DFT results

PBEsol run on Li2O (P42/mnm), -1.5% uniaxial strain along [100] finished: computed energy gap = 3.52 eV [expt.: unstrained Li2O (Fm-3m): band gap = 8.0 eV]
r2SCAN+rVV10+SOC run on Pb2Hg4STe5 (P3m1, No. 156) (remark: doubtful: so small a gap may close between the k-points) finished: computed energy gap = 0.06 eV